We ran DFT (PBEsol) on Mg4HfSiO8 (F-43m) (remark: without LO-TO splitting) and found that its highest-frequency Γ mode without LO–TO splitting is 830 cm^-1. When Sn2GeS3 (P-3m1) is calculated with PET-OMat-S (machine-learned potential) (remark: without LO-TO splitting), the highest-frequency Γ mode without LO–TO splitting is 226 cm^-1. We ran PET-OMAD-S (machine-learned potential) on a sheet of BiSbSeTe2 (-1% biaxial strain in its plane) (remark: without LO-TO splitting) and found that its highest-frequency Γ mode without LO–TO splitting is 187 cm^-1. When Sr3SnTi2O9 (Cmmm) is calculated with MACE-MPA-0 (machine-learned potential) (remark: without LO-TO splitting), the highest-frequency Γ mode without LO–TO splitting is 774 cm^-1. We ran DFT (PBE) on rock-salt NaF (Fm-3m) (remark: without LO-TO splitting) and found that its highest-frequency Γ mode without LO–TO splitting is 226 cm^-1. Measurements on NaF (Fm-3m) find a highest zone-centre phonon of 250.5 cm⁻¹. When CoNiAl2 (Fm-3m) is calculated with DFT (PBE) (remark: without LO-TO splitting), the highest-frequency Γ mode without LO–TO splitting is 339 cm^-1. We ran DFT (PBEsol) on defect chalcopyrite HgGa2S4 (ε_[001] = +2%, uniaxial) (remark: without LO-TO splitting) and found that its highest-frequency Γ mode without LO–TO splitting is 359 cm^-1. When RuAsP (Pmn21) is calculated with PET-MAD-S 1.6+D3(BJ) (machine-learned potential) (remark: without LO-TO splitting), the highest-frequency Γ mode without LO–TO splitting is 439 cm^-1. We ran DFT (PBE) on ordered InAs0.75P0.25 (P-43m) (remark: doubtful; without LO-TO splitting) and found that its highest-frequency Γ mode without LO–TO splitting is 276 cm^-1. We ran DFT (PBE) on a sheet of MoSSe (+3.6% uniaxial strain along a shortest lattice vector) (remark: without LO-TO splitting) and found that its highest-frequency Γ mode without LO–TO splitting is 423 cm^-1. We ran DFT (PBEsol) on ordered AlP0.25As0.75 (R3m) (remark: without LO-TO splitting) and found that its highest-frequency Γ mode without LO–TO splitting is 431 cm^-1. We ran DFT (PBE) on ScCu2AlO4 (P-3m1) (at the lattice parameters of ScCu2GaO4) (remark: without LO-TO splitting) and found that its highest-frequency Γ mode without LO–TO splitting is 697 cm^-1. When wurtzite MgO (P63mc) (+2% equibiaxial strain in (11-20)) is calculated with DFT (PBEsol) (remark: without LO-TO splitting), the highest-frequency Γ mode without LO–TO splitting is 518 cm^-1. As measured, unstrained MgO (rocksalt, Fm-3m) has a highest zone-centre phonon of 401 cm⁻¹ (powder, IR absorption). We ran DFT (PBE) on Ni2Cu3Al5 (P4/mmm) (remark: without LO-TO splitting) and found that its highest-frequency Γ mode without LO–TO splitting is 355 cm^-1. When MgZnO2 (R3m) (at 4 GPa) is calculated with DFT (PBEsol) (remark: without LO-TO splitting), the highest-frequency Γ mode without LO–TO splitting is 564 cm^-1. When CuGaSiO4 (Cc) (+3% equibiaxial strain in (001)) is calculated with r2SCAN meta-GGA (remark: without LO-TO splitting), the highest-frequency Γ mode without LO–TO splitting is 1001 cm^-1.